{"formula": "Ti4N5", "sg": "I4/m", "xc": "LDA", "electronic DOS in a window of about ±0.2 eV centered on the Fermi energy [states/eV per atom]": 0.238}
{"formula": "FeCoAl2", "sg": "I41/amd", "xc": "EAM (force field)", "B0 [GPa]": 117}
{"formula": "La4AuAg2In", "sg": "R-3m", "xc": "HSE06", "calculated band-gap energy [eV]": 0.0}
{"formula": "HoCo3Cu2", "sg": "P6/mmm", "xc": "r²SCAN", "formation energy [eV/atom]": -0.1}
{"formula": "Hf2ZrNi4Si4", "sg": "Immm", "case": "under uniaxial strain of -1% in the [001] direction", "xc": "r²SCAN", "electronic DOS in a window of about ±0.4 eV centered on the Fermi energy [states/eV per atom]": 0.336, "strain-induced change in total energy [meV atom⁻¹]": 1.369, "applied uniaxial stress (σ > 0 for tension) [GPa]": -3.386}
{"formula": "SrZn3Ga", "sg": "I4mm", "case": "+1.5% biaxial strain in the (110) plane", "xc": "LDA", "electronic DOS in a window of about ±0.2 eV centered on the Fermi energy [states/eV per atom]": 0.462}
{"formula": "Sc2ZrNiCu2Al3", "sg": "Amm2", "xc": "HSE06", "calculated band-gap energy [eV]": 0.0}
{"formula": "Zr3Fe2Cu", "sg": "P4/mmm", "xc": "optB88-vdW", "electronic DOS in a window of about ±0.2 eV centered on the Fermi energy [states/eV per atom]": 0.745}
{"formula": "PtRu2NiGe4", "sg": "Pm", "xc": "PBEsol", "formation energy [eV/atom]": -0.4}
{"formula": "MgLaIrGe2", "sg": "I-4m2", "case": "under uniaxial strain of +1.2% in the [001] direction", "xc": "TPSS", "average volume per atom [Å³ per atom]": 20}
{"formula": "Zr2V6SiGe3", "sg": "C2", "xc": "MACE-MPA-0 (machine-learned potential)", "formation energy [eV/atom]": -0.3}
{"formula": "SnMo3S2Se4Te2", "sg": "P3m1", "xc": "r2SCAN+D3(BJ)", "remark": "doubtful: it includes the strain energy of another functional's geometry", "formation energy [eV/atom]": -0.6}
{"formula": "niccolite (NiAs)", "case": "+0.75% (0001) biaxial strain", "xc": "r²SCAN", "average volume per atom [Å³ per atom]": 14, "measured": "unstrained NiAs (P63/mmc): volume 14.07 Å³/atom (diffraction)"}
{"formula": "SO2", "sg": "Aea2", "case": "1 GPa", "xc": "LDA", "calculated direct band gap [eV]": 2.593}
{"formula": "Ru4IrRhSi2", "sg": "P-4m2", "case": "same cell size and shape as Fe4IrRhSi2", "xc": "PBEsol", "net magnetic moment μ [Bohr magnetons per atom]": 0.4}
{"formula": "orthorhombic WSnO4", "case": "[001], [100] shear strain component = +3%", "xc": "PBEsol", "directionally averaged hole effective mass (harmonic mean) [m0]": 1.347, "strain-induced change in total energy [meV atom⁻¹]": 1.162, "shearing stress [GPa]": 0.848}
{"formula": "Ge2ZrF8", "sg": "C2/m", "case": "under uniaxial strain of +0.5% in the [010] direction", "xc": "r2SCAN+rVV10", "maximum distance from Zr to its first-shell neighbors [Å]": 2.036, "average strain perpendicular to the loading direction [%]": -0.037}
{"formula": "cubic perovskite PbVO3", "case": "same cell size and shape as BaVO3", "xc": "PBEsol", "electronic DOS in a window of about ±0.2 eV centered on the Fermi energy [states/eV per atom]": 0.381, "spin polarization ratio near the Fermi energy [%]": 19.15, "maximum local spin moment [μ_B]": 0.377}
{"formula": "AgAuSn", "sg": "F-43m", "xc": "LDA", "elastic stiffness constant C44 [GPa]": 13.56, "polycrystalline Poisson's ratio ν (Hill average)": 0.454, "polycrystalline longitudinal sound velocity [km/s]": 3.252, "polycrystalline transverse sound velocity [km/s]": 0.947, "θD from elastic constants [K]": 115.9}
{"formula": "NbTaGe", "sg": "I4/mmm", "xc": "PBEsol+DMFT", "calculated band-gap energy [eV]": 0.0}
{"formula": "Ba3FeSn2O9", "sg": "P-3m1", "case": "10 GPa", "xc": "PBEsol", "net magnetic moment μ [Bohr magnetons per atom]": 0.3}
{"formula": "Fe2Rh8Zn2SnPb3", "sg": "I4/mmm", "case": "uniaxial ε_[001] = +1.6%, ε⊥ = 0", "xc": "HSE06", "calculated band-gap energy [eV]": 0.0}
{"formula": "PdHgCu3", "sg": "C2/c", "xc": "PBEsol", "average volume per atom [Å³ per atom]": 14}
{"formula": "Ti4IrNi3", "sg": "R-3m", "xc": "HSE06", "average volume per atom [Å³ per atom]": 14}
{"formula": "C3H20N4S10", "sg": "Fmm2", "case": "0.5 GPa", "xc": "r2SCAN+D3(BJ)", "calculated direct band gap [eV]": 1.776}
{"formula": "tetragonal Pb3O4", "case": "under uniaxial strain of -3.6% in the [110] direction", "xc": "r²SCAN", "directionally averaged hole effective mass (harmonic mean) [m0]": 1.050, "strain-induced change in total energy [meV atom⁻¹]": 5.815, "applied uniaxial stress (σ > 0 for tension) [GPa]": -2.572}
{"formula": "Ba2TaGeO6", "sg": "P4/mmm", "xc": "PBEsol", "average volume per atom [Å³ per atom]": 13}
{"formula": "UBiTe", "sg": "P4/nmm", "case": "+2% (001) biaxial strain", "xc": "HSE06", "electronic DOS in a window of about ±0.2 eV centered on the Fermi energy [states/eV per atom]": 0.275, "spin polarization ratio near the Fermi energy [%]": 37.97, "maximum local spin moment [μ_B]": 2.708}
{"formula": "hexagonal La2O3", "sg": "P-3m1", "case": "+3% shear strain between [1-100] and [0001]", "xc": "r²SCAN", "remark": "doubtful", "me* [m0]": 1.34}
{"formula": "Ti4O5", "sg": "I4/m", "xc": "PBEsol+U", "calculated band-gap energy [eV]": 0.0}
{"formula": "Re4S2Te3Se3", "sg": "Pm", "xc": "r2SCAN-L", "remark": "doubtful: it includes the strain energy of another functional's geometry", "formation energy [eV/atom]": -0.2}
{"formula": "Ag2Cu3Al5", "sg": "Cm", "case": "-2.4% biaxial strain in the (100) plane, other dimensions held", "xc": "r²SCAN", "mean nearest-neighbour distance [Å]": 2.455, "d_min(Al–first shell) [Å]": 2.372, "maximum distance from Al to its first-shell neighbors [Å]": 3.237}